Calculated properties

Within DFT (r2SCAN), Pb substituting for Al (site 2 of 3) in Ti2CuAl3 (P3m1) (16.7% Pb) is found to have a doped-site bond distance d_avg, averaged over the 12 nearest neighbours of 3.172 angstrom and a change in average atomic volume of 9.298 %.
CoPt3 (Pm-3m) was studied in hybrid DFT (HSE06), where its density of states N(E) averaged over approximately E_F ± 0.4 eV equals 0.559 states/eV per atom, its DOS spin polarization near E_F equals -2.37 % and its maximum local spin moment equals 2.485 μB. When it is measured, the ordered moment is 1.64 μB (L1_2 ordered, for Co, bulk, chemically ordered, polarized neutron scattering).
Within HSE06+D3, a sheet of Mo2SSe2Te (Cm, No. 8) (3-layer slab) is found to have a theoretical direct band gap of 1.426 eV.
PtBa (P63/mmc, No. 194) was studied in DFT (r2SCAN), where its lattice constant c equals 5.462 angstrom. As measured, it has a = 5.057, c = 5.42 Å (293 K, diffraction).
Within DFT-PBEsol, rock-salt SrS (Fm-3m) is found to have a volume per atom of 26.7 Å³/atom. In experiments on SrS (Fm-3m), the volume is 27.14 Å³/atom (diffraction).
Within SevenNet-l3i5 (machine-learned potential), v_{Nb}^{0} (site 3 of 5) in Nb9Ta2 (C2/m, No. 12) (Nb-rich case, periodic cell with 33 atoms) is found to have a defect formation energy of 2.76 eV.
Within DFT (r2SCAN), Ag2CdGeSeTe3 (Cm) (remark: doubtful: the gap is so narrow that the bands may be crossed or inverted) is found to have a theoretical band-gap energy of 0.13 eV.
Within DFT-PBEsol, a (001)-oriented Bi2Ir surface (C2/m, No. 12) (11.4-Å-thick slab) is found to have a γ_surf of 0.63 J m-2.
Within DFT (LDA), a (001)-oriented W2V surface (I4/mmm, No. 139) (4.6-Å-thick slab) is found to have a vacuum work function of 3.43 eV.
V_{Ba}^{0} in WZnSrBaO6 (F-43m, No. 216) (40 atoms per supercell, pure elements as reference) was studied in DFT-PBEsol, where its defect formation energy equals 9.05 eV.
WTiMo2S8 (Pmm2) was studied in rVV10, where its density of states N(E) averaged over approximately E_F ± 0.4 eV equals 0.329 states/eV per atom.
a (010)-oriented V2Ga2O7 surface (C2/m, No. 12) (4.3-Å-thick slab) was studied in DFT (r2SCAN), where its maximum local spin moment equals 0.828 μB.
Within hybrid DFT (HSE06), a (100)-oriented MnSrGe surface (P4/nmm, No. 129) (9.9-Å-thick slab) (remark: doubtful: it includes the strain energy of another functional's geometry) is found to have a γ_surf of 1.10 J m-2.
Fe substituting for Sn in Sn2Si3C2Ge3 (C2) (1 in 6) was studied in DFT-PBEsol, where its density of states N(E) averaged over approximately E_F ± 0.4 eV equals 0.244 states/eV per atom, its DOS spin polarization near E_F equals -18.38 %, its total spin moment per cell equals 1.929 μB and its maximum local spin moment equals 1.752 μB.
Within hybrid DFT (HSE06), Co_{Mg} in Mg2Si (Fm-3m, No. 225) (1 of 16 replaced) (remark: doubtful) is found to have a theoretical largest gap near E_F of 0.243 eV, a theoretical HOMO-LUMO gap of 0.243 eV, a total spin moment per cell of 3 μB and a maximum local spin moment of 2.207 μB. In the lab, undoped Mg2Si (antifluorite, Fm-3m) shows a band gap of 0.78 eV.
The (10-10) surface of SrPd2In (P63/mmc) (11.9 Å film) was studied in hybrid DFT (HSE06), where its density of states N(E) averaged over approximately E_F ± 0.2 eV equals 0.385 states/eV per atom.